DFT results

| crystal | symmetry | case | functional | remark | result | observed |
|---|---|---|---|---|---|---|
| Hf2Ta2C3N | Pmmm | neutral C interstitial, 32-atom cell | HSE06 | - | density of states within about 0.4 eV of the Fermi energy 0.174 states/eV per atom | - |
| YPt4Ge | Pmma | - | HISS | - | density of states within about 0.4 eV of the Fermi energy 0.242 states/eV per atom | - |
| La2Ir3CuAl4 | C222 | - | HSE06 | - | density of states within about 0.4 eV of the Fermi energy 0.549 states/eV per atom | - |
| hexagonal TiNbWN3 | P-6, hexagonal | - | BEEF-vdW | - | density of states within about 0.4 eV of the Fermi energy 0.086 states/eV per atom | - |
| tetragonal NiHfP2 | P4/nmm, tetragonal | cobalt incorporated on the nickel sublattice, 1 in 8 | LDA | - | density of states within about 0.4 eV of the Fermi energy 0.490 states/eV per atom; DOS spin polarization near EF -9.39 %; net spin magnetization integrated over the cell 1.487 Bohr magnetons; maximum site-projected spin moment 0.680 Bohr magnetons | - |
| WFeCo2 | P4/mmm | Cu substituting for Fe, 1 in 8 | MS-PBEl | - | density of states within about 0.4 eV of the Fermi energy 0.670 states/eV per atom | - |
| cubic RuCu3Al8 | Pm-3m, cubic | - | HSE06 | - | density of states within about 0.4 eV of the Fermi energy 0.351 states/eV per atom | - |
| A15 V3Co | - | arsenic incorporated on the cobalt sublattice, 1 in 8 | HISS | doubtful: the average over energy may be far from the value at the Fermi level itself, and can even change the other way | density of states within about 0.4 eV of the Fermi energy 0.543 states/eV per atom | - |
| monoclinic InHf2Zr3N4 | C2/m, monoclinic | - | BEEF-vdW | - | density of states within about 0.4 eV of the Fermi energy 0.529 states/eV per atom; enthalpy of mixing ΔH_mix from the C2/m end members InHf5N4 and InZr5N4 -6.308 meV/atom | - |
| tetragonal Y4Rh | I-42d, tetragonal | - | HISS | doubtful | density of states within about 0.4 eV of the Fermi energy 0.726 states/eV per atom; DOS spin polarization near EF 9.91 %; maximum site-projected spin moment 0.077 Bohr magnetons | - |
| monoclinic MoRh2 | P21/m, monoclinic | - | PBEsol | - | density of states within about 0.4 eV of the Fermi energy 0.775 states/eV per atom | - |
| SnSi6C2Ge5 | P1 | neutral C vacancy (next to 3 Si and 1 Sn), 28-atom cell | PBEsol | - | density of states within about 0.4 eV of the Fermi energy 0.222 states/eV per atom | - |
| D022 NbPd3 | I4/mmm, tetragonal | silicon incorporated on the palladium sublattice (site 2 of 2), 1 in 27 | r²SCAN | - | density of states within about 0.4 eV of the Fermi energy 0.549 states/eV per atom | - |
| rhombohedral Ni2Se3 | R-3c, rhombohedral | (0001) face, 5.2 Å film | LDA | - | density of states within about 0.4 eV of the Fermi energy 0.900 states/eV per atom; DOS spin polarization near EF -12.98 %; maximum site-projected spin moment 0.610 Bohr magnetons | - |
| monoclinic V2PdAg | C2/m, monoclinic | - | r²SCAN+rVV10 | - | density of states within about 0.4 eV of the Fermi energy 1.024 states/eV per atom | - |
| orthorhombic YCu3Al2 | Cmcm, orthorhombic | - | vdW-DF3-opt1 | - | density of states within about 0.4 eV of the Fermi energy 0.427 states/eV per atom | - |
| Sc2ZrO | Cmmm | - | LDA | - | density of states within about 0.4 eV of the Fermi energy 0.940 states/eV per atom | - |
| orthorhombic Ti3Rh2NiGaAl2 | Amm2, orthorhombic | neutral rhodium vacancy, 27-atom cell | HSEsol | - | density of states within about 0.4 eV of the Fermi energy 0.349 states/eV per atom | - |
| SrPt4Ge12 | Im-3 | Si substituting for Ge, 8.33% Si | PBEsol | - | density of states within about 0.4 eV of the Fermi energy 0.454 states/eV per atom | - |
| γ′-Ni3Al | Pm-3m | - | LDA | - | density of states within about 0.4 eV of the Fermi energy 1.091 states/eV per atom; maximum site-projected spin moment 0.000 Bohr magnetons; DOS spin polarization near EF -25.25 % | ordered moment 0.075 μB (cubic Cu3Au type (L1_2), for Ni, magnetisation) |
| tetragonal LaCuZnGa2 | I-4m2, tetragonal | neutral copper-on-gallium antisite defect, 25-atom cell | HSEsol | - | density of states within about 0.4 eV of the Fermi energy 0.394 states/eV per atom | - |
| tetragonal SrRhSn | P4/nmm, tetragonal | neutral boron in an interstitial position, 24-atom cell | TASK | - | density of states within about 0.4 eV of the Fermi energy 0.681 states/eV per atom | - |
| hexagonal Y3MnAl3Si2 | P-62m, hexagonal | - | SCAN+rVV10 | not the ground state | density of states within about 0.4 eV of the Fermi energy 0.420 states/eV per atom; DOS spin polarization near EF -16.74 %; maximum site-projected spin moment 3.015 Bohr magnetons | - |
| hexagonal Nb3Te4 | P63/m, hexagonal | - | MS-B86bl | - | density of states within about 0.4 eV of the Fermi energy 0.438 states/eV per atom | - |
| orthorhombic WV2IrO8 | Imm2, orthorhombic | molybdenum incorporated on the vanadium sublattice (site 2 of 2), 1 in 6 | PBEsol | - | density of states within about 0.4 eV of the Fermi energy 0.352 states/eV per atom; DOS spin polarization near EF 57.15 %; net spin magnetization integrated over the cell 6.376 Bohr magnetons; maximum site-projected spin moment 1.022 Bohr magnetons | - |
| orthorhombic SrCaCuGe2Si | Fmmm, orthorhombic | neutral strontium vacancy, 24-atom cell | r²SCAN+D3(BJ) | - | density of states within about 0.4 eV of the Fermi energy 0.296 states/eV per atom | - |
| rhombohedral Ta2W4Mo | R-3m, rhombohedral | manganese incorporated on the tungsten sublattice (next to 3 Mo, 4 Ta and 7 W), 1 in 16 | HSE06 | - | density of states within about 0.4 eV of the Fermi energy 0.313 states/eV per atom | - |
| monoclinic Sn3Si4 | C2/m, monoclinic | neutral tin interstitial, 42-atom cell | PBEsol | doubtful: the cell, or its vacuum, may be too small for this result | density of states within about 0.4 eV of the Fermi energy 0.155 states/eV per atom | - |
| cubic Laves phase ytterbium dialuminide | - | cadmium incorporated on the aluminum sublattice, 1 in 16 | LDA | - | density of states within about 0.4 eV of the Fermi energy 0.481 states/eV per atom | - |
| orthorhombic UMoC2 | Pnma, orthorhombic | - | LDA (VWN) | - | density of states within about 0.4 eV of the Fermi energy 0.991 states/eV per atom | - |
| cubic V6RhGa | Pm-3, cubic | neutral gallium vacancy, 32-atom cell | HISS | - | density of states within about 0.4 eV of the Fermi energy 0.706 states/eV per atom | - |
| tetragonal LaRhNiSnAs | P4/nmm, tetragonal | - | SOGGA | - | density of states within about 0.4 eV of the Fermi energy 0.679 states/eV per atom | - |